According to r2SCAN+rVV10, HfTe2 [P63mc] has a density of 7.635 g/cm³, a mean distance to the nearest neighbour of 2.882 Å, a lattice constant a of 3.977 Å, a lattice constant c of 13.78 Å and a mean distance from the Hf site to its 6 nearest neighbours of 2.883 Å.

At the LDA level, PtNiF2 [R-3m] shows a density of states within about 0.2 eV of the Fermi level of 0.804 states/eV per atom, a mean Fermi velocity of 2.423 10⁵ m/s, a spin polarisation near the Fermi level of 3.11 % and a largest spin moment on one atom of 1.563 μB.

According to HSE06, HfZrIr2Co2In2 [P-4m2] (-2.4% (001) biaxial strain, out-of-plane dimension fixed) has a calculated band gap of 0.00 eV.

According to r²SCAN, B2 NiMn [Pm-3m] (-2% uniaxial strain parallel to [001]) has a net magnetic moment of 2.40 μB per atom.

At the r²SCAN level, Tl2MnF4 [I4/mmm] shows a hole mass (harmonic mean over directions) of 1.202 m_e and a largest spin moment on one atom of 4.600 μB.

According to BEEF-vdW, NdMgPO [R-3m] has a largest spin moment on one atom of 2.916 μB.

At the HSE06 level, BaNiO2 [Cmcm] (ε_biax = +0.8% in the (100) plane) shows a lattice constant a of 5.731 Å, a lattice constant b of 9.213 Å, a lattice constant c of 4.826 Å, a density of 5.945 g/cm³, a mean distance to the nearest neighbour of 2.079 Å and a shortest distance from Ni to its first shell of neighbours of 1.880 Å. In experiments on BaNiO2 (Cmcm), a = 5.73, b = 9.2, c = 4.73 Å (diffraction, on the paper's own axes).

At the OFR2 level, TiIrCu4 [F-43m] shows a calculated band gap of 0.00 eV.

According to OFR2, Pd4In3Sn3 [Pm] (remark: doubtful: it includes the strain energy of another functional's geometry) has an energy relative to the P2/c order of -4.162 meV/atom.

At the HSE06 level, MgZn2O3 [P-3m1] shows a calculated band gap of 3.32 eV. When MgZn2O3 (alloy, P63mc) is measured, the band gap is 3.99 eV (film, optical transmission).

At the r²SCAN level, Ba5As3 [P63/mcm] (+3% biaxial strain in the (0001) plane) shows a strain normal to the (0001) plane of -3.202 %.

According to r²SCAN, Ag3Cd2BiO6 [C2/m] has a bulk modulus of 103 GPa.